Calculations on InAgSe (P4/mmm) (at 15 GPa) with PET-MAD-S 1.6 (machine-learned potential) yield a volume of 22.2 Å³ per atom. Calculations on HfTiI8 (P2) (+1% uniaxial strain along [010], other dimensions held) with PBE+D3(BJ) yield a computed band gap of 1.00 eV. With PET-OMat-S (machine-learned potential), we obtain for HfMoSi2C4 (P3m1) (remark: without LO-TO splitting) a highest zone-center phonon frequency of 861 cm⁻¹. Calculations on Mn3PtTe4 (C2/m) (spins ferromagnetic) with r2SCAN+rVV10 yield a density of states within about 0.4 eV of the Fermi level of 0.501 states/eV per atom, a spin polarisation near the Fermi level of -1.16 % and a largest spin moment on one atom of 3.952 μB. With GGA-PBEsol, we obtain for a sheet of Sn3V2O8 a mean electron effective mass of 1.25 electron masses. Calculations on cubic tricesium antimonide (+1.2% uniaxial strain along [110]) with HSE06@PBE yield a computed band gap of 1.49 eV. Measurements on unstrained Cs3Sb (DO3, Fm-3m) find a band gap of 1.6 eV. With PW91, we obtain for strontium aluminum niobate (P4/mmm) (-1% biaxial strain in the (100) plane) (remark: doubtful) a mean electron effective mass of 0.41 electron masses. Calculations on MnCo2Ge (Fm-3m) (on the lattice of MnCo2Si) with GGA-PBEsol yield a density of states within about 0.2 eV of the Fermi level of 0.307 states/eV per atom, a mean Fermi velocity of 5.151 10⁵ m/s, a spin polarisation near the Fermi level of 94.81 %, a shear modulus (Hill average) of 121.8 GPa, a Young's modulus (Hill average) of 320.1 GPa and an elastic constant C11 of 383.0 GPa. With GGA-PBEsol, we obtain for CrFe4 (C2/m) (+1.2% uniaxial strain along [001]) (remark: doubtful) a lattice constant a of 11.53 Å, a lattice constant b of 3.946 Å, a lattice constant c of 2.448 Å, a density of 8.299 g/cm³, a mean distance to the nearest neighbour of 2.418 Å and a shortest distance from Cr to its first shell of neighbours of 2.420 Å. Calculations on cubic argentous oxide with MACE-MPA-0 (machine-learned potential) (remark: without LO-TO splitting) yield a highest zone-center phonon frequency of 479 cm⁻¹. In the lab, it shows a highest zone-centre phonon of 540 cm⁻¹ (powder, 300 K, far-infrared absorption). With GGA-PBE, we obtain for Cr3SiO8 (Pmmm) (+2.4% uniaxial strain along [001]) a volume of 9.4 Å³ per atom. Calculations on Mn2ZrTiO6 (R3) with GGA-PBEsol yield a computed smallest direct gap of 1.433 eV. Calculations on MgCd2S3 (P6_3mc) with PET-OMAD-S+D3(BJ) (machine-learned potential) yield a volume of 23.3 Å³ per atom. With DFT-LDA, we obtain for a 2D sheet of BiScTe3 an electron affinity of 4.10 eV. With TPSS, we obtain for Ta3WC4 (C2/c) (remark: doubtful: it includes the strain energy of another functional's geometry) an energy relative to the C2/m order with 42% unlike pairs of -1.204 meV/atom. Calculations on Mo4AlS8 (F-43m) (at 1.5 GPa) with GGA-PBEsol yield a density of states within about 0.4 eV of the Fermi level of 0.517 states/eV per atom. Calculations on Sb3GaP4 (Cm) (on the lattice of In3GaP4) with vdW-DF-cx yield a density of states within about 0.2 eV of the Fermi level of 0.412 states/eV per atom. With PET-OMat-S (machine-learned potential), we obtain for Ti3Te4 (C2/m) (-1% biaxial strain in the (001) plane) an energy relative to the unstrained cell of 1.460 meV/atom and a mean in-plane stress, positive in tension of -0.994 GPa. With GGA-PBE, we obtain for LaFeAl2O6 (P4/mmm) (remark: doubtful) a density of states within about 0.2 eV of the Fermi level of 0.153 states/eV per atom and a spin polarisation near the Fermi level of -82.80 %. Calculations on anatase titanium(IV) oxide (I4_1/amd) (-1% uniaxial strain along [110]) with PET-OMat-S+D3(BJ) (machine-learned potential) (remark: without LO-TO splitting) yield a highest zone-center phonon frequency of 629 cm⁻¹. Experiment gives unstrained TiO2 (anatase, I41/amd) a highest zone-centre phonon of 639 cm⁻¹ (powder, Raman). With MACE-MPA-0 (machine-learned potential), we obtain for Hf3Co3GeSi2 (P-6) (+2.25% shear strain between [11-20] and [0001]) an energy relative to the unstrained cell of 3.180 meV/atom and a shear stress of 3.057 GPa. Calculations on Ge7C (P3m1) with PET-OMat-S (machine-learned potential) yield a shear modulus (Hill average) of 43.49 GPa, a Young's modulus (Hill average) of 107.0 GPa, an elastic constant C11 of 121.1 GPa, an elastic constant C12 of 44.84 GPa, an elastic constant C13 of 25.13 GPa and an elastic constant C33 of 163.7 GPa. Calculations on w-BN (P63mc) (-0.75% biaxial strain in the (0001) plane) with PET-OMAD-S (machine-learned potential) (remark: without LO-TO splitting) yield a highest zone-center phonon frequency of 1144 cm⁻¹. In the lab, unstrained BN (hexagonal, AA' stacking, P63/mmc) shows a highest zone-centre phonon of 1366 cm⁻¹ (Raman spectroscopy). Calculations on defect stannite zinc indium selenide with DFT-LDA yield a mean electron effective mass of 0.09 electron masses. Calculations on Mo2SSeTe2 (P3m1) with PBE0 (remark: doubtful) yield a computed band gap of 1.12 eV. With DFT-LDA, we obtain for hafnium nickel stannide (F-43m) (on the lattice of HfPdSn) (remark: without LO-TO splitting) a highest zone-center phonon frequency of 186 cm⁻¹. Calculations on Heusler MnRh2Sn (Fm-3m) with LAK yield a density of states within about 0.2 eV of the Fermi level of 0.246 states/eV per atom, a mean Fermi velocity of 7.258 10⁵ m/s, a spin polarisation near the Fermi level of 76.76 % and a largest spin moment on one atom of 3.994 μB. With r²SCAN, we obtain for BeHgF3 (Pm-3m) a computed band gap of 0.00 eV. Calculations on HfZr3O8 (Pmm2) (+0.8% biaxial strain in the (100) plane) with GGA-PBE yield a lattice constant a of 3.595 Å, a lattice constant b of 7.291 Å, a lattice constant c of 5.320 Å, a density of 6.909 g/cm³, a mean distance to the nearest neighbour of 2.071 Å and a shortest distance from Hf to its first shell of neighbours of 2.063 Å. With MACE-MPA-0 (machine-learned potential), we obtain for ScPb2SbO6 (P4/mmm) (-3% uniaxial strain along [110]) a volume of 13.6 Å³ per atom. With rev-vdW-DF2, we obtain for CrMoO6 (Amm2) a density of states within about 0.2 eV of the Fermi level of 0.136 states/eV per atom. With SCAN, we obtain for AlInN2 (P4/mmm) (on the lattice of ScInN2) a mean electron effective mass of 0.10 electron masses.